With MS2, we obtain for 1T-SnS2 a polycrystalline shear modulus G of 14.1 GPa, an aggregate Young's modulus of 34.3 GPa, an aggregate Poisson's ratio of 0.217, an elastic constant C11 of 114 GPa, an elastic constant C12 of 27.4 GPa and an elastic constant C13 of 2.2 GPa.
Calculations on rock-salt CaO (Fm-3m) with r2SCAN yield a polycrystalline shear modulus G of 82.0 GPa, an aggregate Young's modulus of 200 GPa, an aggregate Poisson's ratio of 0.216, an elastic constant C11 of 232 GPa, an elastic constant C12 of 59.6 GPa and an elastic constant C13 of 59.6 GPa. When it is measured, the shear modulus is 81 GPa, the Young's modulus is 181 GPa (polycrystal, 273 K), the Poisson's ratio is 0.21 (polycrystal, 298 K), the C11 is 224 GPa (cubic) and the C12 is 62.4 GPa (298 K, quoted from Dragoo and Spain).